Computed values

formula	symmetry	case	method	remark	result	measured
B6NP5	Pmm2	+3% biaxial strain in the (001) plane	DFT-HSE06	-	longest B–neighbour distance in the first coordination sphere 1.997 Å; out-of-plane strain normal to (001) -1.344 %	-
In3GaP4	Amm2	+0.75% biaxial strain in the (001) plane	DFT-r2SCAN	-	conduction-band effective mass 0.09 mₑ	-
ScPd6Pb2	P-62m	-	DFT-r2SCAN	-	E_form -0.46 eV atom⁻¹	-
CBrN	Imm2	-	RPA@r²SCAN	-	E_form 0.46 eV atom⁻¹	CBrN (Pmmn): formation enthalpy = 33.58 kcal/mol (298 K)
carbon ditelluride	Ibam	-	r²SCAN+D3(BJ)	-	K0 7 GPa	-
AgBC4PN3	R3m	+2.4% uniaxial strain along [11-20]	DFT-r2SCAN	-	E_strained − E_unstrained 0.275 meV/atom; applied uniaxial stress (σ > 0 for tension) 0.245 GPa	-
kyanite (Al2SiO5)	-	(100) in-plane biaxial strain of -2.4%	PET-OMat-S+D3(BJ) (machine-learned potential)	-	average volume per atom 9.0 Å³ per atom	unstrained Al2SiO5 (P-1): volume = 9.17 Å³/atom (298 K, diffraction)
Cu2CdSe4	I41/a	-	SevenNet-l3i5 (machine-learned potential)	doubtful: it relaxed to a cell whose proportions differ from the given one's by over 8%	isotropic shear modulus μ (Hill approximation) 7.20 GPa; Young's modulus (Voigt–Reuss–Hill average) 20.51 GPa; c11 63.62 GPa; c12 29.51 GPa; c13 31.51 GPa; c33 99.73 GPa	-
CuZn2GaTe4	I-42m	-	vdW-DF-cx	-	average volume per atom 28.0 Å³ per atom	-
plattnerite (lead dioxide)	-	shear strain of +1.5% between the [001] and [110] directions	DFT-r2SCAN	-	mean nearest-neighbour distance 2.170 Å; shortest O–neighbor distance in the first coordination shell 2.170 Å; longest O–neighbour distance in the first coordination sphere 2.194 Å	-
MnNi12Ag3	P4/mmm	-	PET-OMat-S (machine-learned potential)	-	K0 164 GPa	-
NaBaCdSb	F-43m	-	DFT-PBEsol	-	lowest zone-center optical phonon frequency (negative if imaginary) 60.26 cm⁻¹; double refraction (ne − no) 0.000	-
MnFe3Pd3Ni	Pmm2	-	DFT-r2SCAN	-	longest Fe–neighbour distance in the first coordination sphere 2.870 Å	-
dhcp Pd	P63/mmc	-	DFT-r2SCAN	doubtful: the differences between the cells may be largely numerical noise or rounding	K0 186 GPa	Pd (Fm-3m): bulk modulus = 176 GPa (cast)
Li2PbMnCl6	P-1	magnetic moments in a 120° spiral	DFT-PBEsol	-	mean nearest-neighbour distance 2.513 Å	-
tetramanganese nitride	Pm-3m	uniaxial [111] strain of -1.6%	DFT-r2SCAN	doubtful	E_strained − E_unstrained 1.611 meV/atom; applied uniaxial stress (σ > 0 for tension) -2.832 GPa	-
FeCo5Ga2	I4/mmm	-	DFT-r2SCAN	-	D(E) averaged from about 0.2 eV below to about 0.2 eV above EF 0.527 states/eV per atom; near-EF spin polarization -40.06 %; maximum atom-resolved spin moment 3.010 μB	-
SrPtBr6	R-3	-	AM05	-	θD from elastic constants 136.9 K	-
Y2FeC2	C2/m	(001) in-plane biaxial strain of -3%	DFT-PBEsol	-	cell parameter a 10.44 Å; lattice parameter b 4.822 Å; unit cell dimension c 6.752 Å; theoretical density 5.912 g cm⁻³; mean nearest-neighbour distance 2.053 Å; shortest C–neighbor distance in the first coordination shell 1.837 Å	-
GeSb2S4	I-4m2	-	DFT-r2SCAN	-	theoretical density 4.572 g cm⁻³; mean nearest-neighbour distance 2.701 Å; cell parameter a 5.461 Å; unit cell dimension c 10.82 Å; average S-site bond length (first coordination sphere) 2.722 Å	-
Li3NpS4	C2/c	-	PBEsol+SOC	-	maximum atom-resolved spin moment 1.972 μB; max. abs. orbital moment on a single atom 1.746 μB; total-energy difference E − E(ordered Fmmm) -2.861 meV/atom	-
Sr2RhCoN	P4/mmm	-	DFT-PBEsol	-	computed E_gap 0.00 eV	-
CoCuO4	Cmmm	-	DFT-PBEsol	doubtful; without LO-TO splitting	highest Γ-point phonon frequency 695 cm⁻¹	-
YGe	P6_3/mmc	starting model isostructural with NiAs	DFT-r2SCAN	-	average volume per atom 25.9 Å³ per atom	-
Ca4H6BrCl	C2/m	+3% uniaxial strain along [010], other dimensions held	AM05	-	computed Eg (direct) 1.772 eV	-
BaMg2LaCo	P4/mmm	-	DFT-HSE06	-	computed E_gap 0.00 eV	-
Lu3TiO	Pm-3m	-	TM	-	D(E) averaged from about 0.4 eV below to about 0.4 eV above EF 1.068 states/eV per atom; near-EF spin polarization 2.39 %; maximum atom-resolved spin moment 0.966 μB	-
TaNbRuCo3	R3m	(11-20) in-plane biaxial strain of +2.4%	DFT (LDA)	-	net spin moment 0.02 μB/atom	-
bcc argon	-	-	r²SCAN+D3(BJ)	-	conduction-band effective mass 0.57 mₑ	Ar (solid, Fm-3m): electron mass = 0.45 m_e (from Wannier series of methyl iodide impurity, impurity absorption spectra)
Mg2HgZnS4	Cm	(010) in-plane biaxial strain of -1.5%	DFT-HSE06	-	longest Zn–neighbour distance in the first coordination sphere 2.380 Å; out-of-plane strain normal to (010) 1.397 %	-
Hf2Ir2Co2SnAl	P-4m2	-	SCAN	-	D(E) averaged from about 0.2 eV below to about 0.2 eV above EF 0.240 states/eV per atom; near-EF spin polarization 99.97 %; maximum atom-resolved spin moment 1.489 μB	-
InGaAl2O6	Cm	-	SevenNet-0 (machine-learned potential)	doubtful: it relaxed to a cell whose proportions differ from the given one's by over 8%	E_form -2.30 eV atom⁻¹	-